Simulation summary

At the r²SCAN+rVV10 level, Sc3PbC in Pm-3m shows a density of 6.31 g/cm³, an energy above competing phases of -55 meV/atom, a cohesive energy of 5.53 eV/atom and a states at Fermi level of 0.51 per eV per atom.
According to r²SCAN, NaSc2S3 in P63/mmc has a net moment of 0.0 μB/atom.
At the HSE level, dysprosium gallium garnet (Dy3Ga5O12) (remark: 4f moments left out) shows a net moment of 0.0 μB/atom.
According to r²SCAN, B20 CoGe in P213 (remark: the magnetic order is undecided) has a largest atomic moment of 0.50 μB, a magnetisation of 0.00 T, a size of the spin polarisation at Fermi level of 0.00 % and a lead of parallel spins over the best other order of -3 meV per magnetic atom.
According to HSE, manganese metagermanate ilmenite has a calculated least direct gap of 3.65 eV.
According to HSE, CaZn2O3 in Cmc21 has a calculated band gap of 3.5 eV.
According to HSE, Gd3Sb5O12 in I-43m has a calculated least direct gap of 4.26 eV.
At the r²SCAN, Reuss's bound at 300 K level, LaRu2P2 in I4/mmm shows a Reuss bulk modulus at 300 K by r2SCAN of 110.1 GPa. Experimentally, it has a bulk modulus of 105 GPa (ThCr2Si2-type tetragonal (uncollapsed), single crystal, high-pressure single-crystal x-ray diffraction).